At the PBE+U level, CdNiV2O6 (P1) shows a calculated gap between filled and empty bands at the mesh's k-points, which can be wider than the band gap (0 if under 0.1 eV) of 1.57 eV.

According to DFT-PBEsol, Cd3Zn3SeTe5 (Cm, monoclinic) has a calculated band gap of 0.31 eV.

According to DFT-r2SCAN, rubidium hexafluoroplatinate(IV) (Rb2PtF6) (P-3m1, trigonal) (+1.5% shear strain between [11-20] and [1-100]) has a lowest optical phonon at the zone centre (negative if imaginary) of 75.84 cm⁻¹, a mean electronic relative permittivity of 2.370 and a long-wavelength refractive index (mean over directions) of 1.540. When unstrained Rb2PtF6 (P-3m1) is measured, the refractive index is 1.542 (powder, at 589 nm, in the basal plane, grain immersion in white light).

At the DFT (LDA) level, H-phase Ti2AlN (-0.5% biaxial strain in the (10-10) plane) shows a density of states within about 0.2 eV of the Fermi level of 0.454 states/eV per atom.

At the DFT-r2SCAN level, InSb (Pmmn) (+1% biaxial strain in the (100) plane, other dimensions held) shows a density of states within about 0.2 eV of the Fermi level of 0.615 states/eV per atom and a mean Fermi velocity of 7.887 10⁵ m/s.

At the PET-OMat-S (machine-learned potential) level, TiBi2AlO6 (R3, rhombohedral) (+0.75% shear strain between [11-20] and [0001]) shows an energy relative to the unstrained cell of 0.101 meV/atom and a shear stress of 0.346 GPa.

According to GW (G0W0@PBE), wurtzite gallium nitride (P6_3mc, hexagonal) (-1% uniaxial strain along [1-100]) has a calculated band gap of 2.53 eV. As measured, unstrained GaN (P63mc) has a band gap of 3.3 eV (298 K).

At the PBE+D3(BJ) level, ZrPtS2Se2 (P-3m1, trigonal) shows a lowest optical phonon at the zone centre (negative if imaginary) of 22.68 cm⁻¹.

At the SCAN level, B2 WMo shows a volume of 15.6 Å³/atom.

According to GW (G0W0@PBEsol), MgY2Se4 (P-6m2, hexagonal) has a calculated band gap of 2.80 eV.

According to PET-MAD-S 1.6+D3(BJ) (machine-learned potential), Mg2CdZn2Te5 (Imm2, orthorhombic) (+1.5% biaxial strain in the (010) plane) has a volume of 31.8 Å³/atom.

According to WC, a sheet of GeTe has a lowest optical phonon at the zone centre (negative if imaginary) of 45.26 cm⁻¹.

At the PET-OMat-S (machine-learned potential) level, CaPbCrNbO6 (F-43m, cubic) (remark: without LO-TO splitting) shows a highest zone-center phonon frequency of 827 cm-1.

At the DFT-PBE level, Hf2Ta3WC6 (C2, monoclinic) shows a shortest distance from C to its first shell of neighbours of 2.220 Å and a longest distance from C to its first shell of neighbours of 2.287 Å.

At the DFT-PBE level, PbSnTi2O6 (P4/mmm, tetragonal) (remark: doubtful) shows a mean electron effective mass of 0.67 m_e.

According to PBE+D3(BJ), Cd2ZnCl6 (P-3m1) (+4.5% uniaxial strain along [11-20]) has a volume of 24.2 Å³/atom.

According to DFT-PBEsol, ZrSiC2 (P6_3mc, hexagonal) (+1% biaxial strain in the (0001) plane) (remark: without LO-TO splitting) has a highest zone-center phonon frequency of 795 cm-1.

At the DFT-PBEsol level, CdCoF4 (Cmmm) (spins alternating (001) planes) shows a volume of 13.3 Å³/atom.

At the DFT-r2SCAN level, Bi2AlFeO6 (R3, rhombohedral) shows a net magnetic moment of 0.50 μB/atom.

At the MACE-MPA-0 (machine-learned potential) level, MgCu5O6 (Cm, monoclinic) shows a volume of 11.7 Å³/atom.

At the PET-OMAD-S (machine-learned potential) level, K2InBiI6 (Fm-3m, cubic) shows a volume of 46.4 Å³/atom.

According to WC, C15 CaAl2 has a volume of 20.9 Å³/atom. When CaAl2 (Fd-3m) is measured, the volume is 21.49 Å³/atom (diffraction).

At the DFT-PBE level, iron trigallide (FeGa3) (P4_2/mnm, tetragonal) (+1.5% biaxial strain in the (001) plane) shows a lattice constant a of 6.361 Å, a lattice constant c of 6.467 Å, a density of 6.728 g/cm³, a mean distance to the nearest neighbour of 2.402 Å, a shortest distance from Ga to its first shell of neighbours of 2.401 Å and a longest distance from Ga to its first shell of neighbours of 2.504 Å. In the lab, unstrained FeGa3 (P42/mnm) shows a = 6.253, c = 6.546 Å (1.5 K, neutron powder diffraction).

At the r2SCAN+rVV10 level, WMo3Te8 (P-6m2, hexagonal) (+2% uniaxial strain along [1-100]) shows a calculated smallest direct gap of 0.864 eV.